Simulation summary

HSE06 predicts that ZrPb2CGe2 (I-4m2) has a volume of 23.3 Å³ per atom.
PET-OMat-S (machine-learned potential) gives WNi6Zn (P4/mmm) a volume of 11.6 Å³ per atom.
r2SCAN gives SnZn4Se5 (Imm2) (biaxially strained by +1% in the (001) plane) a volume of 25.3 Å³ per atom.
HISS predicts that Ga3Al2N3As2 (R3m) has a volume of 14.9 Å³ per atom.
sX-LDA gives YSeI (Pmmn) (biaxially strained by -3% in the (001) plane) a volume of 33.5 Å³ per atom.
PET-OMAD-S (machine-learned potential) gives ordered Sc0.5Al0.5N (C2/m) (uniaxial [100] strain of +1%) a volume of 9.9 Å³ per atom.
PET-OMat-S+D3(BJ) (machine-learned potential) predicts that alpha-PtO2 (P63mc) has a volume of 12.0 Å³ per atom.
SCAN gives antiperovskite Sr3NSb a volume of 27.9 Å³ per atom.
r2SCAN gives Co2FeSn3 (Cmmm) (remark: not the ground state; doubtful: it relaxed to a cell whose proportions differ from the given one's by over 8%) a volume of 17.5 Å³ per atom.
PBEsol predicts that RbO3Cl (R3m) has a volume of 17.3 Å³ per atom. Measurements on it find a volume of 17.51 Å³/atom (diffraction).
r2SCAN predicts that ScSbO4 (Cmmm) has a volume of 11.9 Å³ per atom.
PET-OMat-S (machine-learned potential) predicts that Ti2P (P-62m) has a volume of 14.8 Å³ per atom.
PBEsol gives ordered LiCl0.5I0.5 (I-42d) a volume of 25.4 Å³ per atom.
HISS+SOC gives MgSc2HfN4 (P2/m) (uniaxial [100] strain of +3%) a volume of 11.3 Å³ per atom.
PBEsol gives double perovskite Ba2ScNbO6 (Fm-3m) a volume of 13.7 Å³ per atom.
PBEsol gives NbW4Mo (P3m1) a volume of 15.9 Å³ per atom.
PET-OMat-S (machine-learned potential) gives TiBiTe2 (P-6m2) a volume of 29.4 Å³ per atom.
HSE06+D3 predicts that CuAlTe2 (Pm) (remark: doubtful) has a volume of 26.6 Å³ per atom.
HISS gives BaCaZn2Ge2 (Imm2) a volume of 25.1 Å³ per atom.
HSE06 predicts that chalcopyrite ZnSnN2 has a volume of 13.5 Å³ per atom.
r²SCAN+rVV10 predicts that CuAl5 (P4/mmm) has a volume of 15.0 Å³ per atom.
vdW-DF2 gives SrCdOTe (P63mc) a volume of 28.3 Å³ per atom.
MACE-MPA-0 (machine-learned potential) predicts that LaY3Co4 (Imm2) has a volume of 20.9 Å³ per atom.
r2SCAN gives TiNiSi2 (Pmn21) a volume of 12.8 Å³ per atom.